First-principles data

- C14 Cr2Ti (P63/mmc), -0.75% equibiaxial strain in (10-10): HSE06 electronic density of states near the Fermi level (within about 0.4 eV) 0.432 states/eV per atom, energy relative to the unstrained structure 1.697 meV atom⁻¹, mean in-plane stress (negative in compression) -2.769 GPa
- LaPdZn (Pnma), +2% axial strain in the [001] direction: BEEF-vdW electronic density of states near the Fermi level (within about 0.4 eV) 0.668 states/eV per atom
- Cs3NiO2 (P42/mnm): rSCAN electronic density of states near the Fermi level (within about 0.4 eV) 0.464 states/eV per atom, electron spin polarization in an energy window around EF -99.93 %, max. atomic spin moment ms 0.792 Bohr magnetons
- CCo3CuLu (P6/mmm), uniaxially strained by +1.6% along [0001], zero transverse strain: TASK electronic density of states near the Fermi level (within about 0.4 eV) 0.926 states/eV per atom
- Pd2As (Cmc21), -2.4% biaxial strain in the (001) plane: r²SCAN+rVV10 electronic density of states near the Fermi level (within about 0.4 eV) 0.358 states/eV per atom
- Hf4ZrSTe9 (Cm): HSE06 electronic density of states near the Fermi level (within about 0.4 eV) 0.138 states/eV per atom
- Ni4AgPdSn8 (C2/m), -1% biaxial strain in the (001) plane: HISS electronic density of states near the Fermi level (within about 0.4 eV) 0.246 states/eV per atom, energy relative to the unstrained structure 2.242 meV atom⁻¹, mean in-plane stress (negative in compression) -1.938 GPa
- Re2S7Ta2Te (P3m1): LDA electronic density of states near the Fermi level (within about 0.4 eV) 0.663 states/eV per atom
- CrMo4Si3 (I4/mcm), +1% (100) biaxial strain, out-of-plane dimension fixed: r2SCAN electronic density of states near the Fermi level (within about 0.4 eV) 0.677 states/eV per atom, energy relative to the unstrained structure 4.770 meV atom⁻¹, mean in-plane stress (negative in compression) 5.639 GPa
- C6Cl2As2S4 (P21/c): r²SCAN+D3(BJ) electronic density of states near the Fermi level (within about 0.4 eV) 0.086 states/eV per atom
- CdHf6SiZn4 (Cmmm): r²SCAN+SOC electronic density of states near the Fermi level (within about 0.4 eV) 0.675 states/eV per atom
- P4Zr3 (I-43d): mTASK electronic density of states near the Fermi level (within about 0.4 eV) 0.148 states/eV per atom
- O8SnV3 (P2): LDA electronic density of states near the Fermi level (within about 0.4 eV) 0.509 states/eV per atom, electron spin polarization in an energy window around EF 69.20 %, max. atomic spin moment ms 0.902 Bohr magnetons
- Au3Ni4 (C2/m), spins alternating (010) planes: TM electronic density of states near the Fermi level (within about 0.4 eV) 1.589 states/eV per atom, max. atomic spin moment ms 0.313 Bohr magnetons
- CuSb3Sn2 (Cm), -0.5% equibiaxial strain in (001): vdW-DF electronic density of states near the Fermi level (within about 0.4 eV) 0.221 states/eV per atom
- Ge3Ti4V (I4/mcm): r2SCAN electronic density of states near the Fermi level (within about 0.4 eV) 0.778 states/eV per atom
- Fe8Co4SiGe3 (P-43m): r2SCAN electronic density of states near the Fermi level (within about 0.4 eV) 0.596 states/eV per atom, electron spin polarization in an energy window around EF -34.25 %, G_Hill 84.84 GPa, isotropic Young's modulus in the Voigt–Reuss–Hill (VRH) scheme 221.3 GPa, c11 239.5 GPa, c12 163.0 GPa
- V2RuIrRh8 (C2/m), +1.2% shear strain between [100] and [010]: HSE06 electronic density of states near the Fermi level (within about 0.4 eV) 0.613 states/eV per atom
- Sr2LaMn2O7 (I4mm), spins ferromagnetic: PBEsol electronic density of states near the Fermi level (within about 0.4 eV) 0.138 states/eV per atom, electron spin polarization in an energy window around EF 38.45 %, max. atomic spin moment ms 3.120 Bohr magnetons [observed: Sr2LaMn2O7 (bilayer Ruddlesden-Popper, tetragonal, type-A AFM, I4/mmm): ordered moment 2.63 μB (for Mn, 20 K, single crystal neutron diffraction)]
- Fe4Pd4Pt5 (I4/m): PBEsol electronic density of states near the Fermi level (within about 0.4 eV) 0.853 states/eV per atom, electron spin polarization in an energy window around EF -36.41 %, max. atomic spin moment ms 3.141 Bohr magnetons
- In4SeS (R-3m), at 1 GPa: OFR2 electronic density of states near the Fermi level (within about 0.4 eV) 0.339 states/eV per atom
- AsAuBi (P213): HSE06 electronic density of states near the Fermi level (within about 0.4 eV) 0.374 states/eV per atom, G_Hill 24.92 GPa, isotropic Young's modulus in the Voigt–Reuss–Hill (VRH) scheme 68.08 GPa, c11 130.4 GPa, c12 62.01 GPa, c44 20.11 GPa
- PbNb6S16 (Amm2), at 2 GPa: SCAN+rVV10 electronic density of states near the Fermi level (within about 0.4 eV) 0.265 states/eV per atom
- Al8CN4S2Si (Amm2), -4.5% axial strain in the [100] direction: LAK electronic density of states near the Fermi level (within about 0.4 eV) 0.088 states/eV per atom